According to r2SCANh+SOC, a Lu-for-Sc substitution (site 2 of 3) in Sc3In2Al3N8 [P3m1, #156] (with 16.7% lutetium) has a calculated largest gap near EF of 2.221 eV and a calculated E_LUMO − E_HOMO of 2.221 eV.

At the HSE06 level, a neutral Sn vacancy in SnPtO4 [P2/m, #10] (24-atom simulation cell) shows a calculated largest gap near EF of 0.791 eV, a calculated E_LUMO − E_HOMO of 0.791 eV and a maximum local spin moment of 0.625 μ_B.

According to r2SCAN+rVV10, the (100) surface of α-Sr2VO4 [I4/mmm] (9.4 Å film) has a net magnetic moment μ of 0.1 μB/atom.

According to PBEsol, Ru substituting for Cu in CuAlTe2 [I-42d] (1 in 8) has a total spin magnetic moment of the cell of 3.004 μ_B and a maximum local spin moment of 1.613 μ_B.

At the HSE06 level, a Co-for-Fe substitution (site 4 of 5) in Fe7Pt3Ni2 [P2/m, #10] (1 of 14 replaced) (remark: doubtful: the cells may be in different spin or electronic states, so their differences needn't come from the stated change) shows a total spin magnetic moment of the cell of 49.26 μ_B.

According to PBEsol, a Pb-for-Ga substitution in Co3GaAl3 [R-3m, #166] (1 of 4 replaced) has a ΔE_sub of 2.2 eV.

According to PBEsol, the (100) Co2NiAl surface [I-4m2, #119] (9.1 Å thick) has a ⟨dNN⟩ of 2.402 Å, an extent of the slab's atomic coordinates along the surface normal of 7.392 Å and a minimum interatomic distance of 2.358 Å.

According to r2SCAN+rVV10, a neutral B interstitial in SrCo2N2 [I4/mcm, #140] (30-atom supercell, referenced to the pure elements) has a defect formation energy of 1.0 eV.

At the rVV10 level, a sheet of AgC2S2O6F6 [P-1] (2 layers) shows a work function Φ of 7.1 eV.

According to rVV10, Hf2ZrTiAsS7 [P1] (middle pair) (remark: doubtful) has a pair interaction energy E_int (negative values indicate attraction) of -0.132 eV.

At the mBEEF level, a neutral Se vacancy (site 3 of 4) in W2CrSe4Te2 [P3m1] (36-atom cell) (remark: doubtful: the moment doesn't fit the electron count, so bands are partly filled on this k-mesh) shows a total spin magnetic moment of the cell of 10.74 μ_B and a maximum local spin moment of 3.112 μ_B.

At the r2SCAN level, a Ru-for-Rh substitution (site 1 of 2) in RhSi3As2 [P1, #1] (1 of 6 replaced) shows a ΔE_sub of 1.1 eV.

According to r2SCAN+rVV10, the (111) surface of Sc6Al2O [Fm-3m] (15.2 Å film) has a work function Φ of 3.9 eV.

At the r2SCAN+D3(BJ) level, a neutral S vacancy (site 2 of 8) in VW2TaS8 [P3m1, #156] (36-atom supercell, referenced to the pure elements) (remark: doubtful) shows a defect formation energy of 1.6 eV.

According to Stillinger-Weber (force field), Cd3Hg2S3Se2 [C2] has a volume of 26 Å³/atom.

At the PBEsol level, the (110) TiCo2Sn surface [P4/mmm, #123] (4.3 Å thick) shows an E_surf of 1.2 J/m^2.

According to PBEsol, an In-for-Ge substitution in wurtzite-stannite CZGeS [Pmn2_1, #31] (1 of 4 replaced) has a calculated largest gap near EF of 0.511 eV and a calculated E_LUMO − E_HOMO of 0.000 eV. Experiment gives undoped Cu2ZnGeS4 (orthorhombic, Pmn21) a band gap of 2.0 eV.

According to r2SCAN, the (010) surface of Sn6AsTe3S2 [C2/m] (12.7 Å film) has a mean density of states in a window of roughly ±0.2 eV centred on EF of 0.286 states/eV per atom.

According to PBEsol, LaZnPS [R-3m, #166] has a bulk modulus K of 66 GPa.

At the r2SCAN level, a Sb-for-Te substitution (site 1 of 2) in Ge6S3SeTe2 [P1, #1] (1 of 4 replaced) (remark: doubtful: it includes the strain energy of another functional's geometry) shows a ΔE_sub of 0.7 eV.

According to r2SCAN, CaMg6Y2 [P-31m, #162] has a lattice parameter a of 9.043 Å and a lattice constant c of 3.465 Å.

According to PET-OMat-S (machine-learned potential), the (0001) aluminium surface [R-3m, #166] (14.0 Å thick) has an E_surf of 0.7 J/m^2. Experiment gives Al (Fm-3m) a mean surface energy of 1.14 J/m² (at 23-32% of melting temperature, possibly oxidized surface, void annealing).

According to PBEsol, a S-for-Br substitution in Cs2NpBr6 [Fm-3m, #225] (1 of 24 replaced) (remark: not the ground state) has a total spin magnetic moment of the cell of 11 μ_B and a maximum local spin moment of 2.978 μ_B.

At the r2SCAN level, a neutral Fe-on-Al antisite (site 2 of 2) in Sc12FeAl3 [P4/mmm] (32-atom cell) shows an average nearest-neighbor outward relaxation at the defect site of -0.045 Å and a maximum host-atom displacement of 0.092 Å.

At the LDA level, an ultrathin sheet of ZrTi2Sn2Se10 [C2/m, #12] (1L) shows an ionization potential (IP) of 5.7 eV.

According to AM05, a Sn-for-Sb substitution (site 1 of 2) in Ca8BiSb5 [I-4, #82] (1 of 10 replaced) has a ΔE_sub of 1.2 eV.

According to r2SCAN, Pd7InBi2Te2 [I4/mmm, #139] has a mean density of states in a window of roughly ±0.4 eV centred on EF of 0.393 states/eV per atom.

At the PET-MAD-S 1.6 (machine-learned potential) level, IrCuB [Fdd2] shows a volume of 12 Å³/atom. When it is measured, the volume is 11.74 Å³/atom (diffraction).

At the r2SCAN+SOC level, the (100) TaIr2Cu surface [I4/mmm, #139] (7.9 Å thick) (remark: doubtful) shows a mean density of states in a window of roughly ±0.2 eV centred on EF of 0.638 states/eV per atom.

According to PBEsol, the (100) BaIn3Bi surface [I4mm, #107] (7.3 Å thick) (remark: doubtful: the cells may differ in a second way, such as a distortion that only some of them made, so their differences needn't come from the stated change) has an E_surf of 0.5 J/m^2.

At the r2SCAN level, CaPbSn2TeS3 [C2/m, #12] (remark: doubtful: the cell and its end members may not have kept one structure) shows an excess enthalpy over a mechanical mixture of Imma CaPbSn2Te4 and Imma CaPbSn2S4 of 80.66 meV/atom.

At the PBEsol level, CdHgZn3Se5 [Imm2, #44] shows a wavenumber of the lowest-lying optical phonon at the Brillouin zone centre (negative if imaginary) of 25.62 cm-1.